Computed values

Lu (P63/mmc), -2.25% uniaxial strain along [0001] by PBE -> density of states within about 0.2 eV of the Fermi energy 1.640 states/eV per atom, ⟨v<sub>F</sub>⟩ 3.140 10⁵ m/s, longitudinal stress in uniaxial tension (+) or compression (−) -2.059 GPa
Ag<sub>2</sub>Ga<sub>2</sub>S<sub>3</sub>Se (P1, no. 1), +1.2% biaxial strain in the (001) plane by PBEsol -> a 6.820 Å, b-axis length 6.882 Å, lattice parameter c 7.858 Å, density ρ 4.993 g cm⁻³, avg. NN distance r<sub>NN</sub> 2.342 Å, minimum distance from Ga to its nearest neighbors 2.176 Å
platinum tin niobium selenide PtSnNb<sub>2</sub>Se<sub>8</sub> (P3m1, no. 156), on the lattice of PtSnV2Se8 by rev-vdW-DF2 -> density of states within about 0.4 eV of the Fermi energy 0.401 states/eV per atom
AsGa<sub>4</sub>P<sub>2</sub>Sb (Cm, no. 8) by WC -> calculated E<sub>g</sub> 0.0 eV
GeSnTe<sub>2</sub> (Imma, no. 74) by r²SCAN -> E<sub>form</sub> -0.1 eV per atom
palladium platinum telluride PdPt<sub>2</sub>Te<sub>3</sub> (Cmc2<sub>1</sub>, no. 36), +1% biaxial strain in the (001) plane by PBE -> density of states within about 0.4 eV of the Fermi energy 0.570 states/eV per atom, average in-plane stress (tensile positive) 1.673 GPa
zirconium chromium nitride ZrCrN<sub>2</sub> (P-3m1, no. 164) by SevenNet-l3i5 (machine-learned potential) (remark: not the ground state) -> elastic constant C<sub>44</sub> 60.97 GPa, ν<sub>VRH</sub> 0.311, longitudinal wave velocity of the polycrystalline aggregate 6.541 km s⁻¹, shear sound speed (polycrystalline) 3.425 km s⁻¹, Debye temperature from elastic constants 517.7 K
gold aluminum sulfide AuAlS<sub>3</sub> (Cc, no. 9) by PBEsol -> volume per atom 19 Å3/atom
zinc-blende ZnSe (F-43m), +3% biaxial strain in the (001) plane by PBEsol (remark: without LO-TO splitting) -> maximum zone-center phonon frequency (no LO-TO splitting) 203 cm-1 [experimental value: unstrained ZnSe (zinc blende, F-43m): highest zone-centre phonon = 205 cm⁻¹ (powder, 300 K, Raman scattering)]
titanium tantalum boride TiTaB<sub>2</sub> (R-3m, no. 166) by PBE -> E<sub>form</sub> -0.5 eV per atom
lead titanium tin oxide PbTi<sub>2</sub>SnO<sub>6</sub> (Fm-3m, no. 225) by PBEsol -> volume per atom 12 Å3/atom
Ni-Pd-In compound Ni<sub>2</sub>PdIn<sub>3</sub> (Cmmm, no. 65), +1% biaxial strain in the (001) plane by BLYP -> density of states within about 0.2 eV of the Fermi energy 0.525 states/eV per atom